Computed values

crystal & symmetry & case & experimental value & method & remark & cell volume per atom [Å^3/atom] \\
\hline
praseodymium oxysulfide & P$\bar{3}$m1 & - & - & MS-B86bl & doubtful: the cell isn't fully relaxed & 18.7 \\
B2 RuV & Pm$\bar{3}$m & +2.4% [111] uniaxial strain & unstrained RuV (Pm-3m): volume 13.50 Å³/atom (diffraction) & r²SCAN & - & 13.4 \\